Computed values

## O₆Sn₅Zn in Cm
PBE results
atomic volume: 18.9 Å3/atom

## O₅SiW in I4mm
r2SCAN+D3(BJ) results
atomic volume: 14.6 Å3/atom

## ZrCoBi in F-43m
PBE results
a-axis length: 6.223 angstrom
theoretical density: 9.896 g/cm³
average distance from each atom to its closest neighbor: 2.695 angstrom
experiment: a = 6.174 Å (polycrystal, X-ray diffraction)

## As₂BaCr₂ in I4/mmm
PBE results
a-axis length: 3.974 angstrom
lattice parameter c: 13.70 angstrom
theoretical density: 6.007 g/cm³
average distance from each atom to its closest neighbor: 2.675 angstrom
experiment: a = 3.963, c = 13.6 Å (tetragonal ThCr2Si2 type, literature experimental lattice parameter)

## PtS2, sheet
GFN1-xTB (tight binding) results
average two-dimensional elastic modulus E_2D: 50.74 N/m

## In4Te2SeS in P3m1, P3m1 order with 12% unlike pairs
PET-OMAD-S+D3(BJ) (machine-learned potential) results
formation energy per atom: -0.33 eV/atom

## Cd₂S₃Te₃Zn₄ in Cm
r2SCAN+D3(BJ)-ATM results
electron band mass: 0.14 m₀

## Sr2ZrTiO6 in P4mm
PBE results
remark: doubtful: it includes the strain energy of another functional's geometry
formation energy per atom: -3.16 eV/atom